{"compound": "tetragonal GeO2", "method": "PBEsol", "computed minimum direct band gap [eV]": 1.560, "measured": "band gap 4.6 eV (rutile, single crystal, spectroscopic ellipsometry)"}
{"compound": "S8TaV2W", "space_group": "Pmm2", "system": "antiferromagnetic order between adjacent (010) planes", "method": "r2SCAN+D3(BJ)", "net magnetic moment μ [Bohr magnetons per atom]": 0.11}
{"compound": "Nb2MoAu2", "space_group": "I4/mmm", "method": "HSE06", "N(E) within ~0.2 eV of EF [states/eV per atom]": 0.422, "Hill-averaged shear modulus GH [GPa]": 76.80, "E_VRH [GPa]": 205.5, "C11 [GPa]": 311.6, "C12 [GPa]": 177.8, "C13 [GPa]": 156.6}
{"compound": "IrLaO6Sb", "space_group": "P-31c", "method": "MACE-MPA-0 (machine-learned potential)", "K0 [GPa]": 130}